Computed values

crystal & symmetry & functional & result & measured \\
\hline
Ti3Mn2Pd & P4/mmm & r2SCAN & intensity reflection coefficient at 450 nm 60 %; intensity reflection coefficient at 550 nm 58 %; intensity reflection coefficient at 633 nm 55 %; intensity reflection coefficient at 650 nm 55 % & - \\
TaIrZn & P$\bar{6}$2m & r2SCAN & density of states at the Fermi energy including spin-orbit interaction 0.65 per eV per atom; atomisation energy per atom including spin-orbit effects 5.60 eV per atom & - \\
Sc$_2$Ti$_2$Ge$_2$C & I4/mmm & r2SCAN & principal component of the electric field gradient at the scandium site -4.63 ×10²¹ V/m²; EFG asymmetry (Sc) 0.00; absolute value of the nuclear quadrupole coupling constant of scandium 24.6 MHz; highest ν$_{NQR}$(Sc) 5.28 MHz; principal component of the electric field gradient at the titanium site -13.0 ×10²¹ V/m²; EFG asymmetry (Ti) 0.03 & - \\
LiBaYBr$_6$ & P$\bar{3}$1c & r2SCAN+rVV10 & E$_f$ -2.15 eV per atom & - \\
tetragonal WSi2 & I4/mmm & r2SCAN & 5d orbital population per W atom (occupied states) 5.5; occupied W 5d band center relative to the Fermi level -3.43 eV; 3p orbital population per Si atom (occupied states) 2.7; occupied Si 3p band center relative to the Fermi level -5.19 eV & - \\
VCrFeSi & F$\bar{4}$3m & r2SCAN + spin-orbit coupling & total spin magnetisation (μ₀M_spin) 0.26 T & - \\
Sr$_2$PdAgP$_2$ & P$\bar{6}$m2 & r2SCAN & bulk modulus K 70 GPa & - \\
RhIr$_2$Cu & P4mm & r2SCAN & NN Ir–Cu separation 2.63 Å; NN Rh–Cu separation 2.63 Å; first-neighbor distance r(Ir–Ir) 2.67 Å & - \\
Sr$_3$IrC$_4$ & C2/m & r2SCAN & volume per atom 18.9 Å3/atom & - \\
ZnGe2VO6 & P21/c & r2SCAN+U & maximum integrated spin magnetization within an atomic sphere 2.23 μ_B; stabilization energy of the best altermagnetic state over the best competing magnetic state -0.6 meV per magnetic atom & - \\
VW$_5$Ir$_6$ & Immm & r2SCAN & interband contribution to ε$_2$ at 3 eV 26; interband contribution to ε$_2$ at 5 eV 15 & - \\
BaNd$_2$FeS$_5$ & I4/mcm & r2SCAN & m$_h$ (∥ ab) 4.5 m0; effective hole mass along the crystallographic c axis 2.8 m0 & - \\
zinc aluminum selenide (ZnAl$_2$Se$_4$) & I$\bar{4}$2m & r2SCAN & average Zn Bader charge 0.82 e; average Al Bader charge 2.22 e; average Se Bader charge -1.32 e & - \\
Ca6N3I2Br & P-3m1 & r2SCAN & Bader volume averaged over Ca sites 13.6 Å^3; Bader volume averaged over N sites 22.7 Å^3; Bader volume averaged over I sites 39.8 Å^3; Bader volume averaged over Br sites 34.0 Å^3 & - \\
CsRbTlF$_3$ & P2$_1$/m & r2SCAN & b-axis hole effective mass 0.97 m0; hole effective mass at 5 degrees from the crystallographic a direction 5.8 m0; hole effective mass at 5° from the normal to the ab plane 24 m0 & - \\
MgPd$_3$Au$_3$ & P6$_3$/m & r2SCAN & real part of the relative permittivity at 633 nm -8.3; dielectric loss factor ε″ at 633 nm wavelength 17 & - \\
Ba$_2$AuZnN & P2$_1$/m & r2SCAN+rVV10 & density of electronic states at ε$_F$ 0.58 per eV per atom & - \\
triclinic CeCl₃·7H₂O & P-1, triclinic & r2SCAN+rVV10 & 5d orbital population per Ce atom (occupied states) 1.1; occupied Ce 5d band center relative to the valence band maximum -5.96 eV; 4f orbital population per Ce atom (occupied states) 1.2; occupied Ce 4f band center relative to the valence band maximum -0.25 eV; 2p orbital population per O atom (occupied states) 4.9; occupied O 2p band center relative to the valence band maximum -6.73 eV & - \\
NpZrS$_4$ & C2/m & r2SCAN+rVV10 & E$_f$ -1.75 eV per atom & - \\
InSn$_2$S$_4$ & Cmmm & r2SCAN & bulk modulus K 53 GPa & - \\
TmRhSn & P$\bar{6}$2m & r2SCAN & volume per atom 20.2 Å3/atom & volume 20.17 Å³/atom (diffraction) \\
C$_{10}$H$_{13}$NO$_3$ & P$\bar{1}$ & HSE06 & calculated minimum direct energy gap 3.36 eV; calculated band gap in the presence of spin-orbit coupling 3.28 eV & - \\
Y$_3$CoRu$_2$ & P4/mmm & r2SCAN & net magnetic moment μ 0.00 μB/atom & - \\
Y$_4$Ag$_2$GaAl & R$\bar{3}$m & r2SCAN & λ at the reflectance dip 390 nm; reflectivity at the dip 42 % & - \\
CaPt$_3$P & I4mm & r2SCAN & 5d orbital population per Pt atom (occupied states) 9.0; occupied Pt 5d band center relative to the Fermi level -3.80 eV; 3p orbital population per P atom (occupied states) 3.6; occupied P 3p band center relative to the Fermi level -5.83 eV & - \\
Na2LiLaBr6 & R3 & r2SCAN + spin-orbit coupling & valence-band spin-splitting energy 0.00 meV; spin splitting Δ$_{CB}$ 4 meV & - \\
MnPt3Ga2 & C2/m & r2SCAN & density of electronic states at ε$_F$ 0.21 per eV per atom & - \\
Ca$_2$Ag$_4$Zn$_3$Ga & P$\bar{4}$m2 & r2SCAN & 4p orbital population per Ga atom (occupied states) 3.0; occupied Ga 4p band center relative to the Fermi level -2.63 eV & - \\
SrLa$_4$Se$_5$ & C2/m & r2SCAN+rVV10 & principal component of the electric field gradient at the strontium site 0.29 ×10²¹ V/m²; EFG asymmetry (Sr) 0.98; absolute value of the nuclear quadrupole coupling constant of strontium 2.16 MHz; highest ν$_{NQR}$(Sr) 0.330 MHz & - \\
NbNi$_2$Pd$_3$ & Cmmm & r2SCAN & principal component of the electric field gradient at the niobium site -0.53 ×10²¹ V/m²; EFG asymmetry (Nb) 0.40; absolute value of the nuclear quadrupole coupling constant of niobium 4.09 MHz; highest ν$_{NQR}$(Nb) 0.672 MHz; principal component of the electric field gradient at the nickel site -3.31 ×10²¹ V/m²; EFG asymmetry (Ni) 0.14 & - \\
Ba$_5$Pt$_2$GaO$_{11}$ & Pnma & r2SCAN & net magnetic moment μ 0.05 μB/atom & - \\
YAgW$_2$O$_8$ & C2/m & r2SCAN & bulk modulus K 115 GPa & - \\